Simulation summary

(11-20)-oriented AuLiC2 surface in P-6m2, slab thickness = 13.1 Å by HISS+SOC (remark: doubtful: it includes the strain energy of another functional's geometry) => specific surface energy 0.26 J m⁻²
(110)-oriented RhTlFr2F6 surface in Fm-3m, slab thickness = 9.8 Å by hybrid DFT (HSE06) => calculated Eg (direct) 3.482 eV
rhombohedral perovskite GaLaO3 by DFT (LDA) => calculated width of the largest electronic gap close to EF 3.546 eV, calculated energy of the lowest unoccupied state relative to the highest occupied state 3.546 eV [experiment: GaLaO3 (Pnma): band gap 4.4 eV]
(100)-oriented Be2SrPAs surface in I4mm, slab thickness = 3.7 Å by hybrid DFT (HSE06) (remark: doubtful: the cells may differ in a second way, such as a distortion that only some of them made, so their differences needn't come from the stated change) => E_vac − E_VBM 4.93 eV
monoclinic NbYO4, substitutional H on the O site (4-fold site), substitution level 1/16 by PBEsol+DMFT => largest long-lived d-shell local moment in the paramagnetic state 0.818 μB, largest instantaneous d-electron local moment 1.553 μB
(001)-oriented ScNaGe2O6 surface in C2/c, slab thickness = 8.0 Å by DFT-PBEsol => specific surface energy 1.15 J m⁻²
Al5BN3As3 in P3m1, substitutional Se on the As site (site 3 of 3), substitution level 1/12 by DFT-PBEsol => mean density of states in a window of roughly ±0.4 eV centred on EF 0.157 states/eV per atom
Ni2PtCo3Fe4 in Amm2 by MACE-MPA-0 (machine-learned potential) => incompressibility 177 GPa
UO2F2, substitutional S on the F site in a sheet, substitution level 1/14 by hybrid DFT (HSE06) => calculated energy of the lowest unoccupied state relative to the highest occupied state 2.288 eV, total spin moment per cell 1 μB, maximum spin magnetic moment on a single atom 0.526 μB
(010)-oriented ordered Cd0.8Zn0.2S0.8Se0.2 surface in Imm2, slab thickness = 8.1 Å by hybrid DFT (HSE06) => calculated electronic band gap 2.47 eV
GaCs6BAs4 in C2 by r2SCAN+D3(BJ) (remark: doubtful: it includes the strain energy of another functional's geometry) => formation energy referenced to the C2/c phases of Cs3BAs2 and Cs3GaAs2 6.758 meV/atom
ZrHfCN in I-4m2, substitutional B on the C site, substitution level 1/8 by DFT (r2SCAN) => substitution energy 0.89 eV
Ti5Ga2C3 in R-3m, Si substituting for Ga, 1 in 8 by DFT (r2SCAN) => lattice parameter along the a axis 3.074 Å, lattice constant c 47.14 Å, average distance from the dopant site to its 12 nearest neighbors 2.928 Å, volume change per atom -0.583 %
Al4Pd3PtCa2 in P-4m2, neutral Pd antisite on the Pt site, 40 atoms per supercell by DFT (LDA) => mean density of states in a window of roughly ±0.4 eV centred on EF 0.496 states/eV per atom
(110)-oriented ZnAuPdSc surface in F-43m, slab thickness = 9.0 Å by hybrid DFT (HSE06) => work function Φ 4.06 eV
(100)-oriented SnAu2SrS4 surface in I222, slab thickness = 12.9 Å by DFT (r2SCAN) => E_vac − E_VBM 5.85 eV
(010)-oriented ordered Cd0.75Hg0.25Se0.25Te0.75 surface in Cm, slab thickness = 6.8 Å by DFT-PBEsol => E_vac − E_CBM 4.03 eV
Mo2Ti5C7 in R-3m by OFR2 (remark: doubtful: it includes the strain energy of another functional's geometry) => ΔHf -0.76 eV/atom
(010)-oriented Ag2AuPt surface in C2/m, slab thickness = 7.1 Å by hybrid DFT (HSE06) (remark: doubtful) => mean density of states in a window of roughly ±0.2 eV centred on EF 0.299 states/eV per atom
YHfIr2 in P4/mmm, (110) surface, 9.1 Å film by hybrid DFT (HSE06) => work function Φ 3.93 eV
ordered Hf0.75Ti0.25Te2, substitutional Bi on the Te site (next to 3 Hf) in a sheet, substitution level 1/24 by hybrid DFT (HSE06) => work function Φ 5.03 eV
(10-10)-oriented ZnCu2IrSc4 surface in R-3m, slab thickness = 5.3 Å by DFT-PBEsol => specific surface energy 1.67 J m⁻²
Bi2Rh3S2 in I213 by r2SCAN+D3(BJ)-ATM => mean density of states in a window of roughly ±0.4 eV centred on EF 0.491 states/eV per atom
(010)-oriented ZnAu3Y3Mg2 surface in Amm2, slab thickness = 19.5 Å by hybrid DFT (HSE06) => mean density of states in a window of roughly ±0.2 eV centred on EF 0.672 states/eV per atom
BaTeS in P21/m by HSE06+D3 => calculated electronic band gap 0.94 eV
PdYMg2 in Cmcm, substitutional Cu on the Pd site, substitution level 1/6 by BEEF-vdW => mean density of states in a window of roughly ±0.4 eV centred on EF 0.591 states/eV per atom
(10-10)-oriented MnTl2GeCl6 surface in R-3, slab thickness = 8.3 Å by DFT-PBEsol (remark: not the ground state) => maximum spin magnetic moment on a single atom 4.215 μB
(101)-oriented Cu2PdHf2 surface in P4/mbm, slab thickness = 12.3 Å by DFT (r2SCAN) => calculated electronic band gap 0.00 eV
Na3Bi3ZrS8 in R-3m by hybrid DFT (HSE06) (remark: doubtful) => effective mass of electrons 0.39 m₀
ordered Hf0.125Ti0.875S in P-6m2 by DFT (r2SCAN) => crystal density 5.266 g/cm3, avg. NN distance rNN 2.485 Å, lattice parameter along the a axis 6.575 Å, lattice constant c 6.487 Å, mean bond length at the Ti site for 6-fold coordination 2.492 Å, mean bond length at the Hf site for 6-fold coordination 2.532 Å
(101)-oriented ZnW4Ta5 surface in P4/mmm, slab thickness = 6.3 Å by DFT-PBEsol => work function Φ 4.15 eV
IrHf2 in I4/mmm by SG4 => mean density of states in a window of roughly ±0.2 eV centred on EF 0.635 states/eV per atom, mean magnitude of the group velocity on the Fermi surface 4.041 10⁵ m/s